Simulation summary

tetragonal NiSiH<sub>6</sub> [P4/mmm]; LDA+U; calculated band gap: 0.00 eV
orthorhombic ordered GaP<sub>0.25</sub>As<sub>0.75</sub> [Amm2]; GLLB-SC; calculated band gap: 0.99 eV [expt.: GaP0.25As0.75 (alloy, F-43m): band gap 1.72 eV (film, photoluminescence)]
hexagonal ZnS; GW (G0W0 from PBE); calculated band gap: 3.22 eV [expt.: band gap 3.91 eV (2H, 2 K, gap at Gamma)]
orthorhombic strontium titanium oxide (SrTiO<sub>3</sub>) [Amm2], -0.8% strain applied along the [100] axis; HSE06 hybrid DFT (remark: doubtful: the cell may not be fully relaxed); calculated band gap: 3.45 eV [expt.: unstrained SrTiO3 (cubic perovskite): band gap 3.3 eV (stated as direct at zone centre)]
rhombohedral scandium aluminum oxide (ScAl<sub>3</sub>O<sub>6</sub>) [R3]; HSE06 hybrid DFT; calculated band gap: 7.08 eV
hexagonal tin iron germanide (SnFe<sub>3</sub>Ge<sub>2</sub>) [P-6m2], non-spin-polarized; DFT-LDA; calculated band gap: 0.00 eV
molybdenum chloride (MoCl<sub>3</sub>), 2D sheet, +1.2% equibiaxial in-plane strain; HSE06@PBE; calculated band gap: 1.61 eV
tetragonal barium bismuth niobium oxide (Ba<sub>2</sub>BiNbO<sub>6</sub>) [P4/mmm], under 16 GPa pressure; DFT-LDA; calculated band gap: 0.00 eV [expt.: Ba2BiNbO6 (double perovskite, R-3): band gap 2.8 eV (film, 300 K, UV-vis-NIR absorption)]
trigonal Te, +3.6% strain applied along the [0001] axis; DFT-LDA; calculated band gap: 0.00 eV [expt.: unstrained Te (P3121): band gap 0.33 eV]
Ba2BiTaO6 [R-3], +2% uniaxial strain along [0001], other dimensions held; DFT (PBEsol); calculated band gap: 2.51 eV [expt.: Ba2BiTaO6 (R-3): band gap 3.2 eV (film, 40 nm, optical absorption)]
TlBiS2 [R-3m], -3.6% uniaxial strain along [11-20]; DFT (PBEsol) (remark: doubtful: the gap is so narrow that the bands may be crossed or inverted); calculated band gap: 0.03 eV [expt.: unstrained TlBiS2 (R-3m): band gap 0.4 eV]
orthorhombic magnesium zinc oxide (Mg<sub>2</sub>ZnO<sub>3</sub>) [Pmmm], under 1.5 GPa pressure; HSE06@PBE; calculated band gap: 4.37 eV